crystal, symmetry, theory, remark, result, measured
SrLa2Te4 (strontium lanthanum telluride), "I-42d, #122", HSE06, -, calculated energy gap 1.9 eV, -
(1 0 3)-oriented intermetallic EuZn2Sn2 surface, "P4/nmm, #129", r2SCAN+rVV10, -, work function φ 4.1 eV, -
In2GeSe4, "C2/m, #12", r2SCAN+rVV10, -, shear modulus 25 GPa; E 64 GPa, -
(0 0 1)-oriented alpha-TiPd surface, -, r²SCAN, "on (001), O next to Ti, H to Pd", r2SCAN activation energy for dissociation of adsorbed H2O 0.30 eV; TS energy for H2O bond scission calculated with the r2SCAN meta-GGA -0.352 eV, -
LaNiCuSi2, I-4m2, r²SCAN, -, magnetization M 0.0 μB/atom, -
CuV(PO4)2, "P2_1/m, #11", r2SCAN+U, -, density ρ 3.75 g/cc; decomposition energy ΔE_d (compound minus competing phases) 33 meV/atom, -
Cr2TiO5, Cmcm, HSE06, -, "calculated smallest direct band-gap energy E_g,dir 3.44 eV; density ρ 4.41 g/cc; decomposition energy ΔE_d (compound minus competing phases) 34 meV/atom", -
zinc-blende ZnSe, F-43m, r²SCAN, -, clamped-ion permittivity ε_∞ computed with the r2SCAN functional 6.39, electronic permittivity 5.9
CaCu2V2O8, P21/c, r2SCAN+U, -, mean atomic volume 13 Å³ per atom, -
BaBi2S4 (barium bismuth sulfide), "P-6, #174", HSE06, -, "calculated smallest direct band-gap energy E_g,dir 1.86 eV; calculated band-gap energy (incl. SOC) 1.29 eV", -
TbNiGa4, Cmcm, r²SCAN, -, shear modulus 54 GPa; E 136 GPa, -
AgNb2Te4 (silver niobium telluride), "C2/m, #12", PBEsol, -, shear modulus 22 GPa; E 59 GPa, -
Co16Ru47Cu, Cm, r²SCAN, -, magnetization M 0.0 μB/atom, -
Hf2Sb3Te, "Pnnm, #58", r²SCAN, -, density ρ 9.49 g/cc; decomposition energy ΔE_d (compound minus competing phases) 116 meV/atom; atomization energy per atom 4.26 eV/atom; density of states at the Fermi level 0.28 per eV per atom, -
Mg3ZnS4 (magnesium zinc sulfide), "Pmn2_1, #31", r²SCAN, -, clamped-ion permittivity ε_∞ computed with the r2SCAN functional 4.11, -
(0 1 0)-oriented intermetallic Ag5Au2Al surface, "Pbam, #55", r²SCAN, -, surface energy per unit area 1.1 J m-2, -